Computed values

We ran revTPSS on In₃SnGe₂Sb₃ [R3] (remark: doubtful: it includes the strain energy of another functional's geometry) and found that its energy of mixing ΔE_mix (reference states: InSnSb and InGeSb, both in space group P3m1) is 6.874 meV per atom. When MgCdPt₂O₆ [R3] (on the lattice of MgZnPt2O6) is calculated with r²SCAN, the calculated energy gap is 1.5 eV. We ran r²SCAN on Pb₃SiGe₄ [Amm2] and found that its lowest ω_opt(Γ) (< 0 if imaginary) is 23.39 cm-1. When InGa5AlSb7 [R3m] is calculated with r²SCAN, the cell volume per atom is 30 A^3/atom. When Nb₂MoPt [P4/mmm] is calculated with SCAN, the D(E) averaged from about 0.2 eV below to about 0.2 eV above EF is 0.877 states/eV per atom and the avg. Fermi velocity vF is 4.006 10⁵ m/s. We ran r²SCAN on YWN₃ [P2₁/m] (remark: without LO-TO splitting) and found that its highest Γ-point phonon frequency is 960 cm-1. When CdSbCl [P21/m] is calculated with PET-OMAD-S+D3(BJ) (machine-learned potential), the formation energy from the elements is -0.5 eV atom⁻¹. We ran SevenNet-l3i5 (machine-learned potential) on Ge2Sn4Se5Te [P3m1] (-0.5% biaxial strain in the (11-20) plane) and found that its cell volume per atom is 27 A^3/atom. When CaZn₃O₄ [R3m] is calculated with GGA-PBEsol (remark: doubtful), the static relative permittivity is 10. When ZrSi₂N₄ [R3m] is calculated with r²SCAN, the cell volume per atom is 10 A^3/atom. When Mg₃AuN [Pm3̄m] is calculated with optB88-vdW, the formation energy from the elements is -0.7 eV atom⁻¹. When Al2B4As3PSb2 [Cm] is calculated with GGA-PBEsol, the compression modulus is 99 GPa. We ran HSE06+D3(BJ) on 1T-niobium(IV) telluride (-1.5% uniaxial strain along [1-100]) and found that its D(E) averaged from about 0.2 eV below to about 0.2 eV above EF is 0.498 states/eV per atom, its avg. Fermi velocity vF is 5.889 10⁵ m/s, its energy relative to the unstrained structure is 1.613 meV per atom and its uniaxial tensile stress (negative in compression) is -1.608 GPa. We ran r²SCAN on CsHBrI [Pm] and found that its lowest ω_opt(Γ) (< 0 if imaginary) is 27.01 cm-1, its mean high-frequency relative permittivity is 2.646 and its mean long-wavelength refractive index is 1.627. We ran r2SCAN+D3(BJ) on SbNS2F6 [C2/m] and found that its cell parameter a is 9.590 Å, its c-axis length is 5.264 Å, its density is 3.185 g/cm^3, its average nearest-neighbor distance ⟨dNN⟩ is 1.773 Å, its conventional-cell β is 90.60 ° and its d_min(F–first shell) is 1.892 Å. In the lab, SbNS2F6 (C2/m) shows a = 9.74, b = 6.644, c = 5.334 Å (single crystal, 183.2 K, single-crystal X-ray diffraction, on the paper's own axes). We ran MACE-MPA-0 (machine-learned potential) on NaCaCdInBr₆ [R3] and found that its formation energy from the elements is -1.4 eV atom⁻¹. We ran PET-OMAD-S (machine-learned potential) on NbRhAg₂ [P4/mmm] (remark: doubtful: the cell is unstable against strain in DFT) and found that its elastic tensor component C11 is 206.1 GPa, its elastic tensor component C12 is 221.8 GPa, its elastic tensor component C13 is 125.7 GPa, its elastic tensor component C33 is 182.4 GPa and its elastic tensor component C44 is 38.32 GPa. We ran r²SCAN on MgNiP [P4/nmm] (remark: without LO-TO splitting) and found that its highest Γ-point phonon frequency is 356 cm-1. We ran PET-MAD-S 1.6 (machine-learned potential) on Mg3NBi [Pm-3m] (remark: without LO-TO splitting) and found that its highest Γ-point phonon frequency is 398 cm-1. When Ga2AlN3 [P3m1] (-1.5% uniaxial strain along [0001]) is calculated with r²SCAN, the energy relative to the unstrained structure is 3.235 meV per atom and the uniaxial tensile stress (negative in compression) is -6.107 GPa. When Sc₄Ag₄AlGa₃ [Imm2] is calculated with HSE (remark: doubtful: the cell and its end members may not have kept one structure), the energy of mixing ΔE_mix (reference states: ScAgGa and ScAgAl, both in space group P6̄m2) is -1.374 meV per atom. When BaOCl [C2/m] is calculated with MACE-MPA-0+D3(BJ) (machine-learned potential), the formation energy from the elements is -2.4 eV atom⁻¹. We ran DFT-LDA on Ba₃MgO [Pm3̄m] (+1% biaxial strain in the (001) plane) and found that its D(E) averaged from about 0.2 eV below to about 0.2 eV above EF is 1.025 states/eV per atom, its energy relative to the unstrained structure is 0.575 meV per atom and its average of the two in-plane principal stresses (tension taken as positive) is 0.303 GPa. When V₅In [Cmmm] is calculated with GGA-PBEsol, the D(E) averaged from about 0.4 eV below to about 0.4 eV above EF is 0.944 states/eV per atom. When TiCu₂Al₃ [P4/mmm] is calculated with GGA-PBEsol, the basal-plane resistivity scaling figure of merit (ρ0λ) is 12.90 10⁻¹⁶ Ω m², the (ρλ)_c is 11.30 10⁻¹⁶ Ω m², the ν_VRH is 0.278, the polycrystalline longitudinal sound velocity is 6.513 km s⁻¹, the isotropic aggregate VS is 3.613 km s⁻¹ and the elastic Debye temperature θD is 499.2 K. We ran MACE-MPA-0 (machine-learned potential) on Pt3Pd3Ge2Si [Amm2] and found that its compression modulus is 189 GPa. We ran GGA-PBEsol on CdAl₄As₄S [R3m] (+1% biaxial strain in the (10-10) plane) and found that its energy relative to the unstrained structure is 1.895 meV per atom and its average of the two in-plane principal stresses (tension taken as positive) is 1.302 GPa. We ran HSE06+BSE on LuBiO₃ [R3̄] and found that its n at 589 nm including e–h interaction is 2.397. We ran OFR2 on CoAsS [Pmn21] and found that its cell volume per atom is 14 A^3/atom. As measured, CoAsS (Pca21) has a volume of 14.51 Å³/atom (diffraction). We ran BLYP on CuTl₃P₂Te₂ [P4̄m2] (remark: doubtful: it includes the strain energy of another functional's geometry) and found that its formation energy from the elements is 0.1 eV atom⁻¹. When chalcopyrite cadmium silicon diarsenide (-1% biaxial strain in the (100) plane) is calculated with mBEEF, the cell volume per atom is 24 A^3/atom. We ran DFT-LDA on SrMgIn2 [Fm-3m] and found that its lowest ω_opt(Γ) (< 0 if imaginary) is 77.23 cm-1.